formula  symmetry  case  functional  remark  result  lab value
ordered ScTiSi₀.₇₅Ge₀.₂₅  I4mm  -  r2SCAN  -  computed energy band gap 0.00 eV  -
AlNi₃La₂Ge₄  P4̄m2  Ga(Ge) defect (site 1 of 3), 25% Ga  HISS  -  mean density of states in a window of roughly ±0.4 eV centred on E_F 0.316 states/eV per atom  -
ordered Ge₀.₅Si₀.₅O₂  Pmmm  -  SCAN+rVV10  doubtful: it includes the strain energy of another functional's geometry  formation enthalpy -2.43 eV per atom  -
ordered In₀.₅Ga₀.₂₅Al₀.₂₅P  Amm2  Gaᵢ⁰ defect, 32-atom cell  HSE06  -  computed widest DOS gap near the Fermi level E_F 1.000 eV; computed gap between the highest occupied and lowest unoccupied levels 0.000 eV  undoped In0.5Ga0.25Al0.25P (alloy, F-43m): band gap = 2.25 eV (disordered alloy, at direct-indirect crossover composition)
PdGeS₃  -  Fe(Pd) defect in a sheet, 1 in 4  PBEsol+SOC  doubtful: the moment doesn't fit the electron count, so bands are partly filled on this k-mesh  total magnetization of the cell 1.881 μB; maximum site-projected spin moment 1.678 μB; maximum magnitude of the site-projected orbital moment 0.093 μB  -
Ta2W4Mo  Cm  neutral Mo-on-Ta antisite (next to 1 Mo, 2 Ta and 5 W), 28-atom cell  r2SCAN  -  mean radial displacement of the defect's first coordination shell (positive outward) -0.021 Å; displacement d_max of the most displaced host atom 0.030 Å  -
Al₂Mo₂Ti  -  (100) slab, about 10 Å thick (on the ordered crystal's own axes)  rVV10  -  mean density of states in a window of roughly ±0.2 eV centred on E_F 0.727 states/eV per atom  -
CuScGe  P6̄2m  (101̄0) surface plane, 16.7 Å film  r2SCAN  -  surface energy γ 1.79 J/m²  -
Ni₁₄VGe  P4/mmm  Oᵢ⁰ defect, 32-atom cell  r2SCAN+rVV10  -  mean density of states in a window of roughly ±0.4 eV centred on E_F 0.976 states/eV per atom; degree of spin polarisation around E_F -58.17 %; total magnetization of the cell 12.71 μB; maximum site-projected spin moment 0.855 μB  -
AlZnFe₂  P4/mmm  -  HSE06  -  computed energy band gap 0.00 eV  -
Ba2Au4ZnGe3  P-4m2  neutral Au vacancy (site 1 of 3), 30-atom cell  HSE06  -  mean density of states in a window of roughly ±0.4 eV centred on E_F 0.359 states/eV per atom  -
LaBaS₂F  P4/nmm  (100) surface plane, 4.2 Å film  HSE06  -  computed minimum direct band gap 3.379 eV  -
MgHf4Zn  P4/mmm  -  PBEsol  -  mean atomic volume 20.5 Å³ per atom  -
MgMoO₄ (magnesium molybdate)  P4/nbm  -  WC  -  mean atomic volume 10.7 Å³ per atom  MgMoO4 (C2/m): volume = 13.23 Å³/atom (293 K, diffraction)
La₄N₂O₃  C2/m  V(La)⁰ defect (6-fold site), 45-atom cell  r2SCAN  -  total magnetization of the cell 3 μB  -
In2GaAl3As6  P1  Ge substituting for Ga, 1 in 4  r2SCAN  doubtful  ΔE_sub 1.59 eV  -
YScCSe  R3m  (11-20) surface, 5.4 Å film  PBEsol  -  surface energy γ 1.51 J/m²  -
Ba2CaPt7Al2  C2/m  -  r2SCAN  -  mean density of states in a window of roughly ±0.4 eV centred on E_F 0.365 states/eV per atom  -
CuNi₅  P4/mmm  (110) surface plane, 6.9 Å film  HSE06  doubtful: the cells may be in different spin or electronic states, so their differences needn't come from the stated change  net spin moment 0.72 Bohr magnetons per atom  -
ordered AgGa₀.₅Al₀.₅O₂  I4̄  -  PBEsol  -  mean atomic volume 13.0 Å³ per atom  -
CuNiYSi₂  I4̄m2  (100) surface plane, 11.8 Å film  HSE03  doubtful: it includes the strain energy of another functional's geometry  surface energy γ 1.85 J/m²  -
Ga₂Sr₂Ge  C2/m  (010) surface plane, 4.2 Å film  HSE06  -  work function 2.79 eV  -
CuSc₆Te₂  P6̄2m  Cu(Te)⁰ defect, 27-atom cell  r2SCAN-L  -  mean density of states in a window of roughly ±0.4 eV centred on E_F 1.233 states/eV per atom  -
ordered Cd₀.₂Zn₀.₈S  Imm2  -  r2SCAN+D3(BJ)  -  formation enthalpy -0.99 eV per atom  -